Formula & Space group & Case & Method & Calculated min. direct gap [eV] & observed \\
\hline
WMo3S7Te & P3m1 & -2% biaxial strain in the (0001) plane & LDA & 1.041 & - \\
rubidium cadmium fluoride RbCdF₃ & Pm-3m & - & HSE06@PBE & 6.599 & - \\
In₂SeS & P-6m2 & - & PBE+D3(BJ) & 0.512 & - \\
aluminum antimonide AlSb & F-43m & constrained to the GaSb lattice & r²SCAN & 2.209 & unstrained AlSb (zincblende, F-43m): smallest direct gap 2.3 eV (295 K, critical point E0, electroreflectance) \\
zirconium tin sulfide ZrSnS₄ & P2/m & P = 1 GPa & HSE06 & 1.209 & - \\
lanthanum scandium oxide La₃ScO₆ & R-3 & - & r²SCAN & 4.490 & - \\
scandium yttrium aluminum oxide Sc₂YAlO₆ & P-6m2 & - & SCAN & 3.917 & - \\
2H-WSe₂ & - & P = 2 GPa & rev-vdW-DF2 & 1.559 & WSe2 (P63/mmc): smallest direct gap 1.69 eV (as the energy of the A exciton, extrapolated to 0 K, by reflectance contrast spectroscopy, on a flake 20 nm thick) \\
strontium titanium tin oxide Sr₂TiSnO₆ & I4/m & - & r2SCANh & 4.448 & - \\
Zn₂SnSiO₆ & R3 & -1.2% equibiaxial strain in (0001) & PBE0@PBE & 5.348 & - \\
ClF₃ & Cmc2₁ & - & HSE06@PBE & 4.786 & - \\
LiAgH₂O₂ & Pma2 & - & HSE06 & 3.408 & - \\
Ga4TeSe3 & P3m1 & - & r2SCAN+D4 & 0.933 & - \\
WMoSe₂S₂ & P-6m2 & - & HSE06 & 1.078 & WMoSe2S2 (alloy, P63/mmc): optical gap 1.74 eV (nanostructure, UV-Vis absorbance) \\
gallium nitride GaN & P6₃/mmc & P = 3 GPa & rev-vdW-DF2 & 1.657 & GaN (P63mc) at ambient pressure: band gap 3.39 eV (bulk) \\
copper indium aluminum oxide Cu₂InAlO₄ & C2/m & -1% equibiaxial strain in (001) & AM05 & 1.276 & - \\
La3YO6 & P3m1 & -3% uniaxial strain along [1-100], other dimensions held & HSE06@PBE & 5.938 & - \\
CaHF & F-43m & - & PBEsol & 4.903 & - \\
wurtzite BN & - & +3% [0001] uniaxial strain, lateral dimensions fixed & GW (G0W0 from PBE) & 9.458 & BN (hexagonal layered, P63/mmc): smallest direct gap 6.36 eV (film, 300 K, photocurrent excitation spectroscopy) \\
In₅P₄As & Cm & - & SCAN & 0.671 & - \\
Al₃SbAs₂ & P3m1 & - & HSE06@PBE & 1.161 & - \\
Zr₃Si₅C₈ & P3m1 & - & LDA & 0.755 & - \\
Sb₂Se₂Te & - & two-dimensional (2D) nanosheet, uniaxial ΔL/L0 = +2.25% along the in-plane direction orthogonal to a shortest lattice vector & HSE06@PBE & 1.405 & - \\
zirconium platinum selenide Zr₂PtSe₆ & - & two-dimensional (2D) nanosheet, constrained to the HfZr₂Se₆ lattice & PBE & 1.131 & - \\
BaC2 & I4/mmm & on the lattice of SrC2 & HSE06@PBE & 2.646 & - \\
SnSiO4 & P2 & - & PBE+D3(BJ) & 2.255 & - \\
indium gallium nitride InGa₃N₄ & P3m1 & - & r²SCAN & 1.043 & InGa3N4 (alloy, P63mc): band gap 2.55 eV (film, 105 nm, 295 K, optical transmission) \\
tantalum niobium oxide TaNbO₅ & Pm & - & GW (G0W0 from PBE) & 3.699 & - \\
tungsten molybdenum oxide WMoO₆ & P4mm & +1% equibiaxial strain in (001) & HSE06@PBE & 1.801 & - \\
InAlN2 & P3m1 & at 6 GPa & GLLB-SC & 2.045 & Al0.5In0.5N (alloy, wurtzite, P63mc): optical gap 2.56 eV (film, sputtered on sapphire, degenerate n-type 10^20-10^21 cm-3, Burstein-Moss shifted) \\
MoSe2 & - & sheet & LAK & 1.477 & - \\
Zn2SSe & R3m & at 2 GPa & HSE06@PBE & 2.716 & - \\